Calculated properties

| Formula | Space group | System | Method | Remark | Result | measured |
|---|---|---|---|---|---|---|
| CuYGe | P6_3mc | - | DFT-PBEsol | - | density 6.801 g/cm^3; average distance from each atom to its closest neighbor 2.603 Å; a-axis length 4.201 Å; average of the 10 shortest interatomic distances from the Ge site 2.873 Å | a = 4.222, c = 7.331 Å (polycrystal, powder X-ray diffraction) |
| MgHg4STe4 | Imm2 | -2% uniaxial deformation along [001] | DFT-PBEsol | - | E_strained − E_unstrained 0.781 meV per atom; stress along the uniaxial loading direction (positive for tension) -0.382 GPa | - |
| Pb3O4 | Pbam | (100) biaxial strain, ε_∥ = +1.5%, ε_⊥ = 0 | M06-SX | - | computed min. direct gap 2.874 eV | - |
| MgAu2S4 | I41/a | - | DFT-PBEsol | - | bulk modulus K 72 GPa | - |
| 2H-WS2 | P6_3/mmc | -0.75% isotropic strain within the (0001) plane | vdW-DF3-opt2 | - | E_strained − E_unstrained 2.158 meV per atom; ⟨σ_∥⟩ (tension positive) -2.274 GPa | - |
| Zr2Co2NiIr | C2/m | - | DFT (LDA) | doubtful: it includes the strain energy of another functional's geometry | formation energy -0.54 eV atom⁻¹ | - |
| Ca3AsBrCl2 | P4/mmm | - | PET-OMAD-S (machine-learned potential) | - | formation energy -1.99 eV atom⁻¹ | - |
| NaAcPb2Se2S2 | Imm2 | - | optB88-vdW | - | hole eff. mass (directional harmonic avg.) 0.161 m0 | - |
| Al2TaC3 | P-3m1 | - | PET-OMat-S (machine-learned potential) | without LO-TO splitting | highest-frequency Γ mode without LO–TO splitting 666 1/cm | - |
| B4NP2As | R3m | - | r2SCAN0 | - | computed min. direct gap 1.679 eV | - |
| Ti4AsPS4 | P2/m | - | r2SCAN+D3(BJ) | - | formation energy -1.39 eV atom⁻¹ | - |
| Cu2MgTiS2Se2 | Fmm2 | - | DFT-r2SCAN | doubtful | hole eff. mass (directional harmonic avg.) 0.963 m0 | - |
| Ni2PtSe6 | R-3 | - | OFR2 | - | electronic DOS in a window of about ±0.4 eV centered on the Fermi energy 0.422 states/eV per atom | - |
| Mo4Al3 | P6/mmm | - | PET-MAD-S 1.6 (machine-learned potential) | - | atomic volume 14.9 A^3/atom | - |
| M-YTaO4 | C2/c | - | PBE0 | - | computed min. direct gap 6.689 eV | optical gap 5.0 eV (single crystal, absorption edge from Tauc plots of polarized transmittance) |
| In2GaNAs2 | Imm2 | - | DFT-HSE06 | doubtful: it includes the strain energy of another functional's geometry | formation energy -0.09 eV atom⁻¹ | - |
| NiAs-type TiSe | P63/mmc | -2% biaxial strain in the (11-20) plane | HISS | doubtful: the reference from which the result counts may be unsound | E_strained − E_unstrained 4.135 meV per atom | - |
| full-Heusler MnPd2Sn | - | - | DFT-HSE06 | - | atomic volume 16.5 A^3/atom | volume 16.25 Å³/atom (diffraction) |
| chalcopyrite AgGaS2 | I-42d | +1.5% uniaxial deformation along [001] | PET-MAD-S 1.6 (machine-learned potential) | - | lowest q = 0 optical phonon frequency ν_opt (minus sign if imaginary) 40.18 1/cm | - |
| K2LiInBr2Cl4 | P1 | - | PBEsol+D3(BJ) | - | computed min. direct gap 3.228 eV | - |
| Nb4Rh4Sn3Sb | P-43m | +0.5% isotropic strain within the (111) plane | PET-OMat-S (machine-learned potential) | - | atomic volume 20.0 A^3/atom | - |
| D022 TaAl3 | I4/mmm | -1% biaxial strain in the (001) plane | DFT-PBEsol | - | electronic DOS in a window of about ±0.2 eV centered on the Fermi energy 0.166 states/eV per atom; Fermi-surface average of v_F 3.392 10⁵ m/s; E_strained − E_unstrained 3.409 meV per atom; ⟨σ_∥⟩ (tension positive) -3.564 GPa | - |
| Mn2Ni3Ag | P4/mmm | - | PBEsol+DMFT | - | maximum long-time d-shell magnetic moment in the paramagnetic phase 3.493 μ_B; largest instantaneous d-electron local moment 3.655 μ_B | - |
| YAgF4 | P4/mmm | - | TASK | doubtful | hole eff. mass (directional harmonic avg.) 9.208 m0 | - |